DFT results

Q: What does r²SCAN+rVV10 give for Zr<sub>2</sub>Co<sub>2</sub>In (space group #127)?
A: The site magnetic moment (max.) is 1.38 μB, the J<sub>s</sub> is 0.00 T, the absolute spin polarisation at the Fermi level is 0.00 % and the energy of the lowest non-ferromagnetic order relative to the ferromagnetic state is -32 meV per magnetic atom.

Task: estimate the r²SCAN result for MgAg6Al (space group P4/mmm).
Answer: bulk modulus B<sub>0</sub> 99 GPa

Q: What does r²SCAN give for a (100) slab of CdZn<sub>7</sub>Te<sub>8</sub>O<sub>32</sub> (space group #5)?
A: The surface energy σ is 1.51 J/m².

Task: estimate the HSE06 result for ZnIn<sub>2</sub>SnO<sub>6</sub> (space group #73).
Answer: V/N 12.3 Å³/atom

Task: estimate the r²SCAN result for Sc<sub>4</sub>AsS<sub>3</sub> (space group #166).
Answer: V/N 18.4 Å³/atom

Q: What does the study of a defect (r²SCAN, against HSE06's band edges) give for the N<sub>i</sub> defect in Cu<sub>2</sub>ZnGeTe<sub>4</sub> (space group #82)?
A: The E<sub>form</sub> (mid-gap Fermi level, growth conditions favoring the defect) is 3.59 eV and the ΔE<sub>f</sub> of the interstitial (E<sub>F</sub> at mid-gap, μ of the pure element) is 2.56 eV.

Task: estimate the r²SCAN+rVV10 result for La<sub>5</sub>As<sub>4</sub>Se (space group #71).
Answer: ΔE<sub>f</sub> -1.96 eV per atom

Q: What does r²SCAN give for Hf<sub>4</sub>Co<sub>2</sub>Cd<sub>5</sub> (space group #10)?
A: The theoretical bandgap energy is 0.00 eV.

Task: estimate the the study of adsorption in HSE06+D4 (starting from r²SCAN+rVV10's structures) result for a (001) slab of InSbSe<sub>3</sub> (space group #62) (remark: at this coverage).
Answer: H adsorption energy (HSE06+D4) 1.12 eV

Q: What does r²SCAN+rVV10 give for a (111) slab of Na<sub>3</sub>Os<sub>4</sub>O<sub>12</sub> (space group #204)?
A: The surface energy σ is 1.47 J/m².

Task: estimate the r²SCAN result for a (103) slab of ZnIn<sub>2</sub>PbP<sub>4</sub> (space group #121).
Answer: surface energy σ 0.74 J/m²

Q: What does r²SCAN give for In<sub>3</sub>AsS<sub>2</sub> (space group #71)?
A: The V/N is 22.4 Å³/atom.

Task: estimate the r²SCAN result for Zr<sub>7</sub>TcO<sub>16</sub> (space group #1).
Answer: shear modulus μ 89 GPa and tensile modulus 224 GPa

Task: estimate the r²SCAN result for Ti<sub>2</sub>VTe<sub>4</sub> (space group #12).
Answer: bulk modulus B<sub>0</sub> 53 GPa

Task: estimate the r²SCAN+rVV10 result for Ag<sub>2</sub>InBS<sub>4</sub> (space group #82).
Answer: shear modulus μ 12 GPa and tensile modulus 35 GPa

Q: What does r²SCAN+rVV10 give for the (001) surface of CaNi2As2 (space group I4/mmm) (no spin)?
A: The vacuum work function is 2.60 eV.

Q: What does the study of a defect (r²SCAN, against HSE06's band edges, with one trapped carrier's self-interaction removed) give for the Lu<sub>Ti</sub> defect in Ruddlesden–Popper Sr<sub>4</sub>Ti<sub>3</sub>O<sub>10</sub>?
A: The E<sub>form</sub> (mid-gap Fermi level, growth conditions favoring the defect) is 1.10 eV.

Task: estimate the r²SCAN result for a (011) slab of YCoNi (space group #74).
Answer: vacuum work function 2.93 eV

Task: estimate the scattering in proportion to the density of states in r²SCAN with spin-orbit coupling result for CuHg<sub>2</sub>AlTe<sub>4</sub> (space group #82) (temperature: 300, doping: 20).
Answer: Seebeck coefficient α at 300 K for 10²⁰ cm⁻³ hole doping with relaxation time τ ∝ 1/DOS 58 μV K⁻¹

Task: estimate the the study of a defect in HSE06 (with r²SCAN's lattice and size correction) result for the Zr<sub>Sc</sub> defect in Sc<sub>2</sub>Ge<sub>2</sub>O<sub>7</sub> (scandium digermanate) (space group #227).
Answer: E<sub>A</sub> − E<sub>VBM</sub> of the defect (HSE06) 5.21 eV, deepest defect energy level above the VBM or below the CBM, whichever is closer (DFT-HSE06) 0.79 eV and HSE06 dopant donor ionization energy E<sub>C</sub> − E<sub>D</sub> 0.79 eV

Q: What does rev-vdW-DF2 give for Ba<sub>4</sub>O<sub>3</sub> (space group #166)?
A: The V/N is 25.7 Å³/atom.

Task: estimate the HSEsol result for InTe (indium(II) telluride) (space group #140).
Answer: theoretical bandgap energy 0.00 eV
In the lab, it shows a band gap of 0.4 eV (tetragonal TlSe-type, 77 K, scanning tunnelling spectroscopy).

Task: estimate the r²SCAN result for a (100) slab of BeZnSi<sub>2</sub>As<sub>4</sub> (space group #82).
Answer: ΔE<sub>ads</sub> of undissociated H<sub>2</sub> at the r²SCAN level -0.06 eV

Q: What does r²SCAN give for a (100) slab of Sc<sub>4</sub>Bi<sub>3</sub>Te (space group #221)?
A: The surface energy σ is 0.48 J/m².

Q: What does HSE06 give for γ-lead tetragermanate?
A: The theoretical E<sub>g</sub>^dir is 5.40 eV and the theoretical fundamental gap including spin–orbit effects is 4.91 eV.

Q: What does r²SCAN give for Ho2RhGe2 (space group C2/m) (remark: 4f moments left out)?
A: The magnetic moment per atom is 0.00 μ_B/atom.

Task: estimate the r²SCAN+rVV10 result for SrRuP (space group #129).
Answer: bulk modulus B<sub>0</sub> 47 GPa

Task: estimate the r²SCAN+rVV10 result for a (0001) slab of AlB<sub>2</sub> (aluminium diboride) (space group #191).
Answer: surface energy σ 1.29 J/m²

Q: What does r²SCAN give for a (010) slab of SrNiAl<sub>4</sub> (space group #63) (remark: on (010), nearest to Al)?
A: The activation barrier E<sub>a</sub> for NH<sub>3</sub>(ads) dissociation calculated with the r2SCAN functional is 0.58 eV and the r2SCAN transition-state energy for NH<sub>3</sub> dissociation is -0.22 eV.

Task: estimate the r²SCAN+rVV10 result for Ni<sub>2</sub>SnSe<sub>3</sub> (space group #164).
Answer: mass density 6.93 g/cm3, E<sub>hull</sub> (compound itself excluded from the hull) 32 meV atom⁻¹, energy of cohesion 3.93 eV per atom and DOS at the Fermi level 0.37 per eV per atom

Q: What does r²SCAN, against HSE06's band edges give for the H<sub>i</sub> defect in ZrTiO<sub>4</sub> (zirconium titanate) (space group #18)?
A: The donor transition level below the conduction band minimum is 0.64 eV, the energy separation between the deepest defect level and the nearest band edge is 0.64 eV and the E<sub>f</sub>(H_i⁺) at the VBM referenced to H<sub>2</sub>(g) is -2.42 eV.

Q: What does HSE06 give for KWSbO<sub>6</sub> (space group #46)?
A: The theoretical bandgap energy is 4.46 eV.